DFT results

## cubic zirconium(IV) oxide
PBEsol results
Γ-point frequency of the computational cell's topmost phonon branch: 677.5 cm-1

## K2AgIrH6 [No. 164]
rev-vdW-DF2 results
electron band mass: 0.67 m_e

## rutile SnO2 [P42/mnm], -0.75% biaxial strain in the (100) plane
PBEsol+D3(BJ)-ATM+SOC results
lowest optical phonon frequency at Γ (imaginary shown as negative): 91.41 cm-1

## CuZn2Ge [No. 194]
SevenNet-l3i5 (machine-learned potential) results
lowest optical phonon frequency at Γ (imaginary shown as negative): 35.77 cm-1

## NbPtS3Se [No. 156]
GFN1-xTB (tight binding) results
remark: doubtful: it relaxed to a cell whose proportions differ from the given one's by over 8%
theoretical band-gap energy: 0.0 eV

## TiCuAg [No. 194]
PET-OMAD-S (machine-learned potential) results
Hill shear modulus: 44.98 GPa
E_VRH: 120.9 GPa
Γ-point frequency of the computational cell's topmost phonon branch: 271.2 cm-1
energy relative to the composition-weighted average of TiCu2 and TiAg2 in their P6/mmm forms: 25.82 meV per atom
polycrystalline Poisson's ratio ν (Hill average): 0.344
polycrystalline longitudinal elastic wave velocity vl: 4.769 km/s

## In2Al3As4Sb [R3m], on the lattice of In2Al3P4Sb
PBEsol results
theoretical smallest direct gap: 0.710 eV

## Ta5Cr [No. 123]
PET-OMat-S (machine-learned potential) results
remark: without LO-TO splitting
highest phonon wavenumber at q = 0 (without LO–TO splitting): 229 cm-1

## γ-GaSe [R3m]
HSE06+D3 results
theoretical smallest direct gap: 1.897 eV
expt.: band gap 2.0 eV

## WV3C4 [No. 25]
PBEsol results
remark: doubtful
dimensionless electron–phonon coupling λel-ph: 1.053
electronic mean free path ℓ at 300 K: 1.471 nm

## SrScIn [No. 129]
AM05 results
density of electronic states g(E) within roughly 0.2 eV on either side of the Fermi level: 0.626 states/eV per atom

## nickel monosilicide [No. 59], +2.25% shear strain between [001] and [010]
HSE06 results
density of electronic states g(E) within roughly 0.2 eV on either side of the Fermi level: 0.203 states/eV per atom
Fermi-surface average of vF: 7.465 10⁵ m/s
energy relative to the unstrained structure: 2.430 meV per atom
shear component of the stress tensor: 3.080 GPa

## LaPdIrGe2 [I-4m2]
PBEsol results
bulk modulus B: 122 GPa

## gallium chloride [No. 2], at 3 GPa
GW (G₀W₀@r2SCAN) results
theoretical smallest direct gap: 6.471 eV

## La2RuTe [No. 166]
r2SCAN results
enthalpy of formation: -0.9 eV/atom

## CsAsSTe [No. 160]
LDA results
electron band mass: 0.14 m_e

## CaAu2Se2 [No. 164]
r2SCAN results
lowest optical phonon frequency at Γ (imaginary shown as negative): 17.17 cm-1

## CdHg2Se3 [No. 36]
Stillinger-Weber (force field) results
Debye temperature from elastic constants: 190.9 K

## wurtz-kesterite Ag2ZnSiS4, -1% uniaxial strain along [001]
PBEsol results
energy relative to the unstrained structure: 0.359 meV per atom
σ (uniaxial, tension positive): -0.563 GPa

## CdAl4Sb4Se [No. 160]
HSE06 results
theoretical smallest direct gap: 1.516 eV
hole effective mass (harmonic mean over directions): 0.230 m_e

## Pb3Mg3Se5Te [No. 156], on the lattice of Cd3Mg3Se5Te
HSE06 results
theoretical smallest direct gap: 1.640 eV

## W5Pt [Cmmm]
HISS results
density of electronic states g(E) within roughly 0.2 eV on either side of the Fermi level: 0.498 states/eV per atom

## ZrMo2C [No. 194]
HSE06 results
enthalpy of formation: 0.0 eV/atom

## molybdenum mononitride [No. 194], at 3 GPa
PBEsol results
cell volume per atom: 10 A^3/atom
expt.: MoN (P63mc) at ambient pressure: volume 10.01 Å³/atom (diffraction)